[PBE] R8 Ge (R-3): volume = 21.6 A^3/atom [measured: Ge (Fd-3m): volume 22.64 Å³/atom (298 K, diffraction)]
[PET-MAD-S 1.6 (machine-learned potential)] LiAsSe2 (C2/m): volume = 22.4 A^3/atom [measured: LiAsSe2 (Cc): volume 21.74 Å³/atom (100 K, diffraction)]
[PBEsol] FeCo (Cmmm): volume = 11.0 A^3/atom [measured: FeCo (Pm-3m): volume 11.66 Å³/atom (diffraction)]
[PET-OMAD-S+D3(BJ) (machine-learned potential)] Al3NPAs (P3m1): volume = 17.1 A^3/atom
[PBEsol] c-boron nitride: volume = 5.9 A^3/atom [measured: volume 5.91 Å³/atom (diffraction)]
[PET-OMat-S (machine-learned potential)] ordered In0.5Ga0.5AlSe3 (Pm): volume = 27.9 A^3/atom
[PBEsol] ordered In0.25Ga0.25Al0.5P (R3m): volume = 21.5 A^3/atom
[PBEsol] IrTiSi2 (P21/m): volume = 14.0 A^3/atom